## TaSiC2 (P3m1, trigonal), under biaxial strain of -0.5% in the (0001) plane
DFT-PBEsol results
average volume per atom: 12.0 A^3/atom

## Ni-Pd compound Ni3Pd (Cmmm, orthorhombic), external pressure of 4 GPa
DFT-PBE results
average volume per atom: 12.1 A^3/atom

## HfPtS4 (hafnium platinum sulfide) (P2/m, monoclinic), under biaxial strain of -1.5% in the (100) plane
r2SCAN+D3(BJ) results
average volume per atom: 20.2 A^3/atom

## Ti3VSi8 (C222), -2% biaxial strain in the (001) plane
DFT-PBEsol results
average volume per atom: 13.0 A^3/atom

## rhodochrosite (MnCO3) (R-3c, rhombohedral), under biaxial strain of +1% in the (10-10) plane
MACE-MPA-0 (machine-learned potential) results
average volume per atom: 11.1 A^3/atom
measured: unstrained MnCO3 (R-3c): volume 10.29 Å³/atom (295 K, diffraction)

## ordered HgS0.6Se0.4 (Cm, monoclinic)
Stillinger-Weber (force field) results
average volume per atom: 26.3 A^3/atom

## AlSb (F-43m)
DFT-PBE results
average volume per atom: 30.1 A^3/atom
measured: volume 28.86 Å³/atom (diffraction)

## Ga2PSb (P-4m2)
DFT-PBE results
average volume per atom: 25.2 A^3/atom

## Be2NaBO3F2 (R32, rhombohedral), external pressure of 5 GPa
DFT-PBEsol results
average volume per atom: 8.7 A^3/atom
measured: Be2NaBO3F2 (C2) at ambient pressure: volume 10.66 Å³/atom (diffraction)

## NiFe2Co (P-6m2)
DFT-PBE results
average volume per atom: 11.3 A^3/atom

## ordered In0.8Ga0.2P0.2As0.8 (I4mm, tetragonal), uniaxial [100] strain of -3%
PET-OMat-S (machine-learned potential) results
average volume per atom: 22.7 A^3/atom

## CoPtPd2Si4 (cobalt platinum palladium silicide) (Pm, monoclinic)
DFT-PBEsol results
average volume per atom: 13.8 A^3/atom

## Al3P2As (P3m1), -1.2% uniaxial strain along [0001]
MACE-MPA-0+D3(BJ) (machine-learned potential) results
average volume per atom: 20.8 A^3/atom

## Mn2Ni5 (Immm)
MACE-MPA-0 (machine-learned potential) results
average volume per atom: 11.5 A^3/atom

## PrTiO3 (praseodymium titanium oxide) (R-3c, rhombohedral), under biaxial strain of -1% in the (0001) plane
PET-OMat-S (machine-learned potential) results
average volume per atom: 12.3 A^3/atom

## PbTe (Fm-3m)
DFT (LDA) results
average volume per atom: 32.5 A^3/atom
measured: volume 33.73 Å³/atom (diffraction)